DFT results

PBE+D3 run on ordered Al0.75In0.25Sb0.5As0.5 in Pmm2 finished: bulk modulus = 56 GPa
GGA-PBEsol run on LiNbCl6, two-dimensional (2D) nanosheet finished: hole effective mass (harmonic mean over directions) = 1.996 m_e
MACE-MPA-0 (machine-learned potential) run on SnS2 in I4/m (remark: doubtful: it includes the strain energy of another functional's geometry) finished: formation energy = -0.29 eV per atom; vs observed: SnS2 (P-3m1): formation enthalpy -167.4 kJ/mol (298 K)
GGA-PBE run on ordered Mo0.5W0.5AlN2 in P3m1, uniaxial [0001] strain of +1.5%, laterally clamped finished: DOS near EF (about ±0.4 eV) = 0.583 states/eV per atom
GGA-PBEsol run on orthorhombic BaTiO3 finished: formation energy = -3.22 eV per atom; vs observed: BaTiO3 (P4mm): formation enthalpy -1659.8 kJ/mol (298 K)
AM05 run on ZnSe finished: mean atomic volume = 23.2 Å³/atom; vs observed: volume 22.55 Å³/atom (diffraction)
LDA run on RuIr3Ni2Si3 in P3m1, [0001] axis strained uniaxially by -3% finished: calculated E_gap = 0.00 eV
PW91 run on SrZnF4 in P4/mmm finished: mean atomic volume = 13.6 Å³/atom; vs observed: SrZnF4 (I41/a): volume 14.42 Å³/atom (diffraction)